crystal & symmetry & case & theory & remark & result & observed \\
\hline
Hf$_2$Ta$_4$C$_5$ & C2/m, #12 & N atom occupying a C lattice site (NC) (next to 6 Hf), on 1 of 15 sublattice sites & DFT-PBEsol & - & substitution energy -1.76 eV & - \\
G-phase MnAl$_{12}$ & - & vanadium atom occupying a Mn lattice site, on 1 of 4 sublattice sites & DFT-r2SCAN & - & N(E) within ~0.4 eV of E$_F$ 0.320 states/eV per atom & - \\
Mg$_2$TiPd$_9$ & P4/mmm, #123 & neutral Pd-site vacancy (VPd) (site 2 of 4), cell size N$_{atoms}$ = 48 & DFT-PBEsol & - & N(E) within ~0.4 eV of E$_F$ 0.810 states/eV per atom & - \\
Ca$_2$TaIr$_4$Ga$_3$ & C222, #21 & Si atom occupying a Ga lattice site (SiGa) (4-fold site), on 1 of 9 sublattice sites & DFT-PBEsol & doubtful: it relaxed to a cell whose proportions differ from the given one's by over 8% & N(E) within ~0.4 eV of E$_F$ 0.503 states/eV per atom & - \\
(100)-oriented Ca$_2$Pt$_2$Sn surface & Immm, #71 & 6.7-Å-thick slab & DFT-PBEsol & - & E$_{vac}$ − E$_F$ 3.50 eV & - \\
CaV$_2$O$_5$ & Pmmn, #59 & Fe atom occupying a vanadium lattice site (Fe$_{\mathrm{V}}$), on 1 of 8 sublattice sites & AK13 & not the ground state & total spin magnetic moment of the cell 11 Bohr magnetons; maximum site-projected spin moment 3.977 Bohr magnetons & - \\
La$_2$Ni$_2$Zn & Immm, #71 & neutral Zn-site vacancy (VZn), cell size N$_{atoms}$ = 30 & r2SCAN+rVV10+SOC & - & N(E) within ~0.4 eV of E$_F$ 0.776 states/eV per atom & - \\
Al$_2$PBi & I$\bar{4}$2d, #122 & - & PBEsol+D3(BJ) & - & directional harmonic mean hole mass ⟨1/m$_h$*⟩⁻¹ 0.230 m₀ & - \\
Ca$_3$InN$_3$ & P6$_3$/m, #176 & neutral In-site vacancy (VIn), cell size N$_{atoms}$ = 28 & DFT-HSE06 & doubtful & theoretical width of the largest electronic gap close to E$_F$ 0.833 eV & - \\
α-GeTe & R3m & Mg substituting for Ge, 1 in 16 & DD-r2SCANH & - & theoretical width of the largest electronic gap close to E$_F$ 0.793 eV; theoretical E$_{LUMO}$ − E$_{HOMO}$ 0.793 eV & undoped GeTe (R3m): optical gap = 0.5 eV \\
CaCuP2 & - & (100) film, about 10 Å thick (on the ordered crystal's own axes), with Y for the outermost Ca & DFT-HSE06 & doubtful & N(E) within ~0.2 eV of E$_F$ 0.208 states/eV per atom & - \\
TiAgAl$_2$ & I$\bar{4}$m2, #119 & - & SOGGA & - & N(E) within ~0.4 eV of E$_F$ 0.800 states/eV per atom & - \\
Au$_3$SnSb$_2$ & I4/mmm, #139 & - & DFT-HSE06 & - & N(E) within ~0.2 eV of E$_F$ 0.339 states/eV per atom & - \\
Ba2VPO7 & Cm & neutral H interstitial, 33-atom cell, from the pure elements & DFT-PBEsol & - & E$_{form}$ 0.57 eV & - \\
(010)-oriented In$_3$Ga$_2$P$_4$Sb surface & Cm, #8 & 6.2-Å-thick slab & HISS & - & VBM depth below vacuum 5.79 eV & - \\
PdHF6 & C2/m & neutral Pd vacancy, 32-atom cell & DFT-r2SCAN & - & N(E) within ~0.4 eV of E$_F$ 0.872 states/eV per atom & - \\
Ca$_3$Mg$_4$Ge$_4$ & C2/m, #12 & neutral Ca-site vacancy (VCa) (13-fold site), cell size N$_{atoms}$ = 33 & DFT-r2SCAN & - & N(E) within ~0.4 eV of E$_F$ 0.184 states/eV per atom & - \\
MgTiAu$_4$ & Cmmm, #65 & - & OFR2 & - & N(E) within ~0.2 eV of E$_F$ 0.371 states/eV per atom & - \\
(010)-oriented TaCo$_2$B$_4$ surface & Immm, #71 & 7.8-Å-thick slab & DFT-r2SCAN & - & surface formation energy 3.67 J/m² & - \\
(010)-oriented PbSn$_5$Se$_6$ surface & C2/m, #12 & 19.0-Å-thick slab & DFT-HSE06 & doubtful: it includes the strain energy of another functional's geometry & surface formation energy 0.28 J/m² & - \\
(111)-oriented Ba$_2$Sr$_6$Au surface & Fm$\bar{3}$m, #225 & 14.1-Å-thick slab & DFT-HSE06 & doubtful & N(E) within ~0.2 eV of E$_F$ 1.055 states/eV per atom & - \\
MgZrRhGa & F$\bar{4}$3m, #216 & - & rSCAN & - & N(E) within ~0.4 eV of E$_F$ 0.417 states/eV per atom & - \\
CuAg$_3$Bi$_2$O$_8$ & P$\bar{1}$, #2 & - & DFT-PBEsol & - & ΔH$_f$ -0.62 eV/atom & - \\
RhCuAl$_2$ & Fm$\bar{3}$m, #225 & neutral Rh-site vacancy (VRh), cell size N$_{atoms}$ = 32 & TM & - & N(E) within ~0.4 eV of E$_F$ 0.381 states/eV per atom & - \\
MgSe & I$\bar{4}$3m, #217 & - & DFT-HSE06 & - & K$_0$ 36 GPa & MgSe (Fm-3m): bulk modulus = 62.8 GPa (powder, energy-dispersive X-ray diffraction under pressure) \\
(001)-oriented SrZrO$_3$ surface & C2/c, #15 & 11.1-Å-thick slab & rigid-ion Morse (force field) & - & surface formation energy 1.37 J/m² & - \\
ZrSn$_3$S$_5$Se$_3$ & P3m1, #156 & neutral S-site vacancy (VS) (site 1 of 5), cell size N$_{atoms}$ = 36 & MGGAC & - & theoretical width of the largest electronic gap close to E$_F$ 0.996 eV; theoretical E$_{LUMO}$ − E$_{HOMO}$ 0.996 eV & - \\
SbAsS$_3$ & Pnma, #62 & Cl atom occupying a S lattice site (ClS) (2-fold site), on 1 of 24 sublattice sites & HSE06+D3(BJ) & - & theoretical width of the largest electronic gap close to E$_F$ 1.173 eV; theoretical E$_{LUMO}$ − E$_{HOMO}$ 0.000 eV & SbAsS3 (amorphous): optical gap = 1.93 eV (film, 298 K, indirect allowed Tauc fit, as-prepared, optical transmission) \\
Cd$_3$HgZn$_2$Te$_6$ & Pm, #6 & - & DFT-r2SCAN & - & a 7.855 Å; b-axis lattice constant 4.522 Å; lattice constant c 11.12 Å & - \\
chalcopyrite CuGaSe$_2$ & I$\bar{4}$2d, #122 & As atom occupying a Se lattice site (AsSe), on 1 of 16 sublattice sites & DFT-r2SCAN & - & substitution energy 1.10 eV & - \\
MgInF5 & C2/c & - & TASK & - & theoretical width of the largest electronic gap close to E$_F$ 7.373 eV; theoretical E$_{LUMO}$ − E$_{HOMO}$ 7.373 eV & - \\
Nb2VAu & P4/mmm & (110) surface, 9.1 Å film & HISS & doubtful: it includes the strain energy of another functional's geometry & surface formation energy 2.09 J/m² & - \\